Calculated properties

Calculations on CdGeI4 in Pm ([010] axis strained uniaxially by -2.25%) with PET-MAD-S 1.6+D3(BJ) (machine-learned potential) yield an E(ε) − E(0) of 2.211 meV/atom and an applied uniaxial stress (σ > 0 for tension) of -0.900 GPa. In experiments on unstrained BaFeO3 (cubic perovskite, Pm-3m), the saturation moment per atom is 0.7 μB (powder, in a saturating field, magnetisation). With DFT (PBEsol), we obtain for cubic BaFeO3 in Pm-3m (+0.5% biaxial strain in the (001) plane) a total magnetic moment per atom of 0.71 μB/atom. Calculations on MoNbSe2S2 in P3m1 (P3m1-type order, 10% pairs of dissimilar atoms) with GFN1-xTB (tight binding) yield a cell volume per atom of 17.9 A^3/atom. Calculations on In2CuO4 in Fd-3m with rVV10 yield a near-Fermi-level density of states (DOS, window half-width ≈ 0.4 eV) of 0.533 states/eV per atom, a spin polarisation of the electronic states near the Fermi level of -69.90 % and a highest spin magnetic moment among all atomic sites of 0.593 Bohr magnetons. With DFT (PBE), we obtain for Pd3Ru4 in R3 (at 10 GPa) a cell volume per atom of 13.8 A^3/atom. With MACE-MPA-0+D3(BJ) (machine-learned potential), we obtain for ordered HgSe0.25Te0.75 in R3m a single-crystal elastic constant C44 of 10.69 GPa, a Poisson's ratio (Hill) of 0.358, a longitudinal sound velocity vl (polycrystalline) of 2.692 km/s, a vt (polycrystal) of 1.266 km/s and a ΘD (elastic) of 130.9 K. With DFT (PBEsol), we obtain for zinc-blende Sn0.5Ge0.5 (at 2 GPa) a near-Fermi-level density of states (DOS, window half-width ≈ 0.2 eV) of 0.031 states/eV per atom. Experiment gives ZnF2 (P42/mnm) a band gap of 7.0 eV. With GW (G0W0 from PBE), we obtain for ZnF2 in Fm-3m a calculated Eg of 5.99 eV. In experiments on unstrained Na3Sb (P63/mmc), the volume is 29.48 Å³/atom (diffraction). With PBE+D3(BJ), we obtain for hexagonal Na3Sb ((0001) in-plane biaxial strain of -0.75%) a cell volume per atom of 27.5 A^3/atom. With r2SCAN meta-GGA, we obtain for Ti3Al3C5 in P63/mmc a near-Fermi-level density of states (DOS, window half-width ≈ 0.4 eV) of 0.124 states/eV per atom. Calculations on CaMg4Y in P-6m2 (+0.8% biaxial strain in the (0001) plane) with WC yield a near-Fermi-level density of states (DOS, window half-width ≈ 0.4 eV) of 0.832 states/eV per atom, an E(ε) − E(0) of 0.838 meV/atom and a mean biaxial stress (tension positive) of 0.636 GPa. Calculations on Ge2HfN4 in Pm with HSE06@PBE yield a calculated lowest direct band-gap energy E_dir of 2.922 eV. With MACE-MPA-0 (machine-learned potential), we obtain for Bi2CuNi5 in Amm2 a cell volume per atom of 14.6 A^3/atom. With r2SCAN meta-GGA, we obtain for GaMn3 in Pm-3n ([111] axis strained uniaxially by +1%) (remark: doubtful) an E(ε) − E(0) of 0.591 meV/atom and an applied uniaxial stress (σ > 0 for tension) of 1.365 GPa. Calculations on AlGaAsSb in P3m1 ([1-100] axis strained uniaxially by -0.5%) with SevenNet-0+D3(BJ) (machine-learned potential) yield an E(ε) − E(0) of 0.116 meV/atom and an applied uniaxial stress (σ > 0 for tension) of -0.289 GPa. With DFT (PBE), we obtain for Mg2CdZnO4 in P4/mmm (-2% biaxial strain in the (110) plane) a cell volume per atom of 10.8 A^3/atom.